DFT results

We ran MACE-MPA-0 (machine-learned potential) on RuPbO₄ [P-42₁m] and found that its G_VRH is 30.31 GPa, its Young's modulus E in the Hill approximation is 83.79 GPa, its elastic stiffness coefficient c11 is 156.3 GPa, its elastic stiffness coefficient c12 is 99.93 GPa, its elastic stiffness coefficient c13 is 85.32 GPa and its elastic stiffness coefficient c33 is 219.5 GPa.
We ran r2SCAN+D4 on rock-salt LiH and found that its G_VRH is 45.40 GPa, its Young's modulus E in the Hill approximation is 96.23 GPa, its elastic stiffness coefficient c11 is 85.08 GPa, its elastic stiffness coefficient c12 is 12.12 GPa and its elastic stiffness coefficient c44 is 52.54 GPa. In experiments on it, the shear modulus is 35 GPa (polycrystal, 298 K, 7Li isotope, ultrasound), the Young's modulus is 77.6 GPa (powder, ultrasonic pulse-echo), the C11 is 67.2 GPa (single crystal, 298 K, 7Li isotope, adiabatic), the C12 is 14.85 GPa (single crystal, 298 K, natural Li isotopes, adiabatic) and the C44 is 42.4 GPa (single crystal, ultrasonic sound velocity).
We ran PET-OMat-S (machine-learned potential) on Mo₂W₃Ge₄Si₆ [I4mm] and found that its G_VRH is 137.3 GPa, its Young's modulus E in the Hill approximation is 329.3 GPa, its elastic stiffness coefficient c11 is 325.0 GPa, its elastic stiffness coefficient c12 is 129.2 GPa, its elastic stiffness coefficient c13 is 91.24 GPa and its elastic stiffness coefficient c33 is 369.0 GPa.
When SnAlMg₆ [P-6m2] is calculated with PET-MAD-S 1.6 (machine-learned potential), the G_VRH is 20.31 GPa, the Young's modulus E in the Hill approximation is 52.85 GPa, the highest zone-center phonon frequency of the computed cell is 268.9 1/cm, the ΔH_mix relative to Mg₃Sn (P63/mmc) and Mg₃Al (P63/mmc) is 3.084 meV/atom, the ν_VRH is 0.301 and the polycrystalline longitudinal sound velocity is 5.019 km/s.